DFT results

1. SnGe9Si6 in P3m1, -0.5% uniaxial strain along [0001]: PBE lattice constant a 4.027 Å, lattice constant c 26.31 Å, density 4.228 g/cm³, mean distance to the nearest neighbour 2.445 Å, shortest distance from Ge to its first shell of neighbours 2.398 Å, longest distance from Ge to its first shell of neighbours 2.567 Å
2. cubic perovskite lead metastannate: PBE+U (remark: doubtful) hole mass (harmonic mean over directions) 1.512 m_e
3. KEuHfWO₆ in F4̄3m, cubic, P = 6 GPa: TPSS magnetic moment 0.7 μB/atom
4. NbS2, sheet: GFN1-xTB (tight binding) density of states within about 0.2 eV of the Fermi level 1.476 states/eV per atom, mean in-plane Young's modulus of the sheet 48.34 N/m
5. TiTaW₂Co₁₂ in Amm2, orthorhombic, biaxial ε∥ = -0.75%, (001) plane: PBEsol volume 11 Å³/atom
6. GeSiO₄ in Cmmm, orthorhombic, [100] axis strained uniaxially by -1.6%: PET-OMAD-S (machine-learned potential) volume 9 Å³/atom
7. In₃AlGaSb₅ in Cm, monoclinic: MACE-MPA-0 (machine-learned potential) shear modulus (Hill average) 20.23 GPa, Young's modulus (Hill average) 52.68 GPa
8. TaAl in P6̄m2, hexagonal: PW91 density of states within about 0.2 eV of the Fermi level 0.503 states/eV per atom, mean Fermi velocity 5.774 10⁵ m/s
9. K2NiF4-type distrontium ruthenate: PBE lattice constant a 3.882 Å, lattice constant c 12.92 Å, density 5.805 g/cm³, mean distance to the nearest neighbour 2.132 Å, shortest distance from Sr to its first shell of neighbours 2.453 Å, longest distance from Sr to its first shell of neighbours 2.751 Å [measured: a = 3.86, c = 12.729 Å (100 K, diffraction), density = 5.911 g/cm³ (K2NiF4 type)]
10. rhombohedral LAO in R3̄c, rhombohedral, in the YAlO₃ lattice: PBEsol mean distance to the nearest neighbour 1.977 Å, mean distance from the La site to its 3 nearest neighbours 2.483 Å
11. BiSbS3, sheet, +0.8% biaxial strain in its plane: PET-OMat-S (machine-learned potential) lowest optical phonon at the zone centre (negative if imaginary) 40.52 cm⁻¹
12. Ge₂Ga₂Te₅ in R3m, rhombohedral: LDA density of states within about 0.2 eV of the Fermi level 0.284 states/eV per atom